{"compound": "monoclinic gallium oxide(100)", "system": "6.0 Å slab", "method": "PBE", "EA [eV]": 4.76, "measured": "electron affinity 4 eV (single crystal, (100) face, photoemission spectroscopy)"}
{"compound": "fcc silver(001)", "system": "8.1 Å slab", "method": "PBEsol", "density of states within about 0.2 eV of the Fermi energy [states/eV per atom]": 0.288}
{"compound": "hafnium oxide (HfO2)", "system": "(100) film, t ≈ 9 Å, outermost Hf atoms replaced with Zr", "method": "LDA", "E_vac − E_VBM [eV]": 5.30}
{"compound": "tetragonal BNbO4(110)", "space_group": "#141", "system": "6.5 Å slab", "method": "LDA", "EA [eV]": 5.35}
{"compound": "alpha-tungsten disilicide(001)", "system": "15.7 Å slab", "method": "CHGNet 0.3.0 (machine-learned potential)", "surface formation energy [J m-2]": 0.61}
{"compound": "InTe", "space_group": "P63/mmc", "system": "sheet, 3 layers", "method": "PBE+D3(BJ)", "cleavage energy [J m-2]": 0.30}
{"compound": "cubic yttrium phosphide (YP)", "space_group": "#225", "system": "(001)-oriented surface, 8.4 Å slab", "method": "r²SCAN", "remark": "doubtful", "density of states within about 0.2 eV of the Fermi energy [states/eV per atom]": 0.032}
{"compound": "cubic ordered AlAs0.25P0.75", "space_group": "#215", "method": "r²SCAN", "formation energy [eV/atom]": -0.72}
{"compound": "rhombohedral cesium oxide (Cs2O)", "space_group": "#166", "system": "(11-20)-oriented surface, 6.4 Å slab", "method": "HSE06@PBE", "theoretical electronic band gap [eV]": 1.86, "measured": "bulk Cs2O (R-3m): band gap 2.0 eV (approximate)"}
{"compound": "InAl2N3", "space_group": "P3m1", "system": "(11-20) surface, 6.5 Å film", "method": "PET-OMat-S (machine-learned potential)", "surface formation energy [J m-2]": 1.55}
{"compound": "orthorhombic IrSbS(100)", "space_group": "#31", "system": "3.8 Å slab", "method": "LAK", "E_vac − E_VBM [eV]": 4.76}
{"compound": "rhombohedral PbMgSeTe", "space_group": "#160", "system": "point defect Mg_i[0], 28-atom host supercell", "method": "PBEsol", "theoretical width of the largest electronic gap close to EF [eV]": 0.392, "theoretical highest occupied to lowest unoccupied eigenvalue gap [eV]": 0.000}
{"compound": "orthorhombic ordered PbS0.8Se0.2(010)", "space_group": "#71", "system": "5.9 Å slab", "method": "HSE06@PBE", "E_vac − E_VBM [eV]": 4.64}
{"compound": "rhombohedral ordered AlP0.6As0.4", "space_group": "#160", "system": "point defect Sn_As (site 1 of 2), 1 out of 6", "method": "revPBE+D3(BJ)", "remark": "doubtful: it includes the strain energy of another functional's geometry", "substitution energy E_sub [eV]": 2.55}
{"compound": "α-aluminum hydride(11-20)", "system": "11.0 Å slab", "method": "PBE", "E_vac − E_VBM [eV]": 6.58}
{"compound": "PbF4", "space_group": "I4/mmm", "system": "sheet, 1 layer", "method": "LDA", "EA [eV]": 8.31}
{"compound": "monoclinic SnGeBi4Te8", "space_group": "#8", "system": "sheet, number of layers: 2", "method": "LDA", "remark": "doubtful", "WF [eV]": 5.33}
{"compound": "orthorhombic Au2AgSn(110)", "space_group": "#63", "system": "10.2 Å slab", "method": "optB86b-vdW", "remark": "doubtful", "density of states within about 0.2 eV of the Fermi energy [states/eV per atom]": 0.296}
{"compound": "Bi2Sb2Se3Te3", "system": "point defect Te_Se[0] (next to 1 Bi and 2 Sb) in a sheet, 20-atom host supercell", "method": "PBE", "remark": "doubtful", "E_vac − E_VBM [eV]": 5.47}
{"compound": "hexagonal BaSn3", "space_group": "#194", "method": "LDA", "density of states within about 0.4 eV of the Fermi energy [states/eV per atom]": 0.458}
{"compound": "trigonal Si2CGe", "space_group": "#156", "system": "point defect Ge_Si[0] (site 5 of 6), 36-atom host supercell", "method": "PBE", "density of states within about 0.4 eV of the Fermi energy [states/eV per atom]": 0.181}
{"compound": "MoW2S6", "space_group": "Cm", "system": "sheet, 2 layers", "method": "SCAN", "electron effective mass m* [m_0]": 0.35}
{"compound": "B1 lead selenide", "method": "PBE", "V/N [Å³ per atom]": 30.3, "measured": "volume 28.45 Å³/atom (120 K, diffraction)"}
{"compound": "tetragonal Sn2SiGeO8", "space_group": "#82", "method": "PBE+D3", "remark": "doubtful: it includes the strain energy of another functional's geometry", "SnGeO4–SnSiO4 mixing energy (I41/a endmembers as reference) [meV atom⁻¹]": 4.707}
{"compound": "AlB2-type tantalum diboride", "space_group": "#191", "system": "point defect Nb_Ta, 25% Nb-doped", "method": "LDA", "density of states within about 0.4 eV of the Fermi energy [states/eV per atom]": 0.309}
{"compound": "rhombohedral Ge5Si9", "space_group": "#160", "system": "point defect Bi_Ge (site 3 of 5), 20% Bi-doped", "method": "PBEsol", "unit cell dimension a [angstrom]": 3.923, "unit-cell edge length c [angstrom]": 69.75, "mean distance between the dopant and its 4 nearest neighbours [angstrom]": 2.732, "relative change in volume per atom [%]": 5.929}
{"compound": "rhombohedral ordered GaSe0.5S0.5", "space_group": "#160", "system": "sheet, 1L nanosheet", "method": "r2SCAN+D3(BJ)", "remark": "doubtful", "EA [eV]": 3.75}
{"compound": "HfTiO4", "space_group": "Pmn21", "system": "Cl substituting for O (site 1 of 4), 1 in 16", "method": "PBEsol", "unit cell dimension a [angstrom]": 3.815, "b-axis lattice constant [angstrom]": 6.031, "unit-cell edge length c [angstrom]": 9.481, "mean distance between the dopant and its 3 nearest neighbours [angstrom]": 2.673, "relative change in volume per atom [%]": -1.937}
{"compound": "cubic thallium hexafluorosilicate (Tl2SiF6)", "space_group": "#225", "system": "point defect V_F[0], 36-atom host supercell", "method": "HSE06@PBE", "theoretical width of the largest electronic gap close to EF [eV]": 4.217, "theoretical highest occupied to lowest unoccupied eigenvalue gap [eV]": 0.850, "total magnetization of the cell [μ_B]": 1, "maximum atom-resolved spin moment [μ_B]": 0.129}
{"compound": "orthorhombic VMo3", "space_group": "#65", "method": "PBEsol", "lowest zone-centre optic mode frequency (negative when imaginary) [1/cm]": 120.5}
{"compound": "monoclinic Mo3S4SeTe", "space_group": "#8", "system": "sheet, number of layers: 2", "method": "optB86b-vdW", "remark": "doubtful", "EA [eV]": 3.97}
{"compound": "hexagonal hafnium nitride (HfN)", "space_group": "#194", "system": "point defect O_i[0], 36-atom host supercell", "method": "r²SCAN", "largest displacement magnitude among host-lattice atoms [angstrom]": 0.279}